[PBEsol] ScCoPtGa(110) surface (F-43m), 6.5 Å thin film (remark: doubtful): largest atomic spin magnetic moment = 0.000 μB
[r2SCAN] CoAl3 (P42/mnm), (100) surface, 6.2 Å film: density of states within about 0.2 eV of the Fermi energy = 0.592 states/eV per atom
[PBEsol] linzhiite (FeSi2), (110) face, 9.5 Å thin film: density of states within about 0.2 eV of the Fermi energy = 0.531 states/eV per atom
[r2SCAN] Sc3Zn9Al2 (C2/m), neutral Zn monovacancy (V_Zn) (5-fold site), 28 atoms/cell: density of states within about 0.4 eV of the Fermi energy = 0.474 states/eV per atom
[MACE-MPA-0 (machine-learned potential)] La2ScPt3Si4 (P-4m2), neutral Pt-on-Si antisite (Pt_Si) (site 2 of 3), relative to the pure elements, supercell of 30 atoms: E_form = 0.9 eV
[r2SCAN+D3(BJ)-ATM] AlGeO3(11-20) surface (P-31m), 7.3 Å thin film: conduction band minimum below the vacuum level = 4.6 eV
[LDA] Al4PAsSb2 (P3m1), (11-20) surface, 6.2 Å film: E_vac − E_VBM = 5.3 eV
[r2SCAN] AgCuZn2 (I-4m2), neutral Ag-on-Zn antisite (Ag_Zn) (site 1 of 2), 36 atoms/cell: density of states within about 0.4 eV of the Fermi energy = 0.231 states/eV per atom
[r2SCAN] Rb2TiCl4Br2(100) surface (I4/mmm), 3.6 Å thin film: conduction band minimum below the vacuum level = 4.6 eV
[BEEF-vdW] CoNiZnGe (F-43m), (110) surface, 8.1 Å film: density of states within about 0.2 eV of the Fermi energy = 0.601 states/eV per atom, spin polarization near the Fermi level = -1.58 %, largest atomic spin magnetic moment = 0.574 μB
[HSE06] KNaPdSe2(110) surface (Cmc21), 7.1 Å thin film: E_vac − E_VBM = 4.2 eV
[r2SCAN] SrPd6Sb4 (P-6m2), neutral Pd-on-Sb antisite (Pd_Sb) (9-fold site), 33 atoms/cell: density of states within about 0.4 eV of the Fermi energy = 0.506 states/eV per atom
[PBEsol] Sc3CuZn3Si2(10-10) surface (P-62m), 11.1 Å thin film: calculated band-gap energy = 0.0 eV
[MACE-MPA-0 (machine-learned potential)] Pt4Cu (I4/m): Hill-averaged shear modulus GH = 63.51 GPa, E_VRH = 174.3 GPa, elastic modulus C11 = 297.8 GPa, elastic modulus C12 = 186.3 GPa, elastic modulus C13 = 199.2 GPa, elastic modulus C33 = 279.3 GPa
[PBE0] Cs2PtBi2 (Cmcm): calculated band-gap energy = 1.6 eV
[PBEsol] CsC (P31m), neutral Cs monovacancy (V_Cs) (site 2 of 2), 36 atoms/cell: average outward movement of the atoms coordinating the defect site = 0.366 Å, largest displacement of a host atom = 0.644 Å
[r2SCAN+SOC] Ti2Co3Ge (P63/mmc), Al substitutional on Ge (Al_Ge), sublattice concentration 1/6: density of states within about 0.4 eV of the Fermi energy = 1.051 states/eV per atom
[HSE06] NaLa2C3O9F (P-6m2), Si substitutional on C (Si_C) (site 1 of 2), sublattice concentration 1/9: calculated widest gap in the density of states around EF = 6.048 eV, calculated HOMO-LUMO gap = 6.048 eV
[DD-PBE0+SOC] Cd5ZnSTe5 (Pmm2), neutral Cd monovacancy (V_Cd) (site 3 of 5), 24 atoms/cell: calculated widest gap in the density of states around EF = 1.254 eV, calculated HOMO-LUMO gap = 1.254 eV
[r2SCAN] PdNiSn4(010) surface (P21/c), 13.9 Å thin film: avg. NN distance rNN = 2.571 Å, extent of the slab's atomic coordinates along the surface normal = 12.60 Å, minimum nearest-neighbour distance = 2.471 Å
[r2SCAN] W6Si3CN2 (P2): vt (polycrystal) = 2.829 km s⁻¹, Debye characteristic temperature from elastic data = 402.3 K
[HSE06] sillimanite (Al2SiO5) (Pnma): calculated widest gap in the density of states around EF = 7.073 eV, calculated HOMO-LUMO gap = 7.073 eV; vs experiment: band gap 9.1 eV (single crystal, XPS valence edge plus core-level electron energy loss onset)
[HISS] Ti5Ru3(110) surface (P4/mmm), 8.6 Å thin film (remark: doubtful: it includes the strain energy of another functional's geometry): surface energy σ = 2.6 J/m2
[BLYP] BaIr (P63/mmc): density of states within about 0.4 eV of the Fermi energy = 1.124 states/eV per atom
[optB88-vdW] FeCoSi (P-62m), Rh substituting for Co, 1 in 9: density of states within about 0.4 eV of the Fermi energy = 0.873 states/eV per atom, spin polarization near the Fermi level = -53.67 %, total spin moment ms of the cell = 24.66 μB, largest atomic spin magnetic moment = 2.284 μB
[HSE06] SrAg3Ga2(110) surface (C2/m), 12.4 Å thin film: calculated band-gap energy = 0.0 eV
[LDA] CaMg14Zr (P4/mmm), neutral Zr-on-Mg antisite (Zr_Mg) (site 4 of 5), 32 atoms/cell: density of states within about 0.4 eV of the Fermi energy = 0.620 states/eV per atom
[HSE06] BaMo6Te8 (R-3), neutral C interstitial, 30-atom cell, from the pure elements (remark: doubtful: it includes the strain energy of another functional's geometry): E_form = 2.7 eV
[MS1] In8P5Sb3 (Cm), neutral Sb-on-P antisite (Sb_P) (site 1 of 5), relative to the pure elements, supercell of 32 atoms (remark: doubtful: it includes the strain energy of another functional's geometry): E_form = 0.4 eV
[r2SCAN] PtCu2 (P-3m1): a-axis lattice constant = 2.684 Å, length of lattice vector c = 12.54 Å, density = 13.69 g/cm3, avg. NN distance rNN = 2.574 Å, minimum nearest-neighbour distance = 2.501 Å
[MS-PBEl] CaYPt2(110) surface (P4/mmm), 9.8 Å thin film (remark: doubtful: it includes the strain energy of another functional's geometry): surface energy σ = 1.0 J/m2
[HSE06] Tl2ZrBr6, (001) thin film, slab thickness of about 12 Å, surface indexed in the ordered cell: calculated minimum direct energy gap = 3.593 eV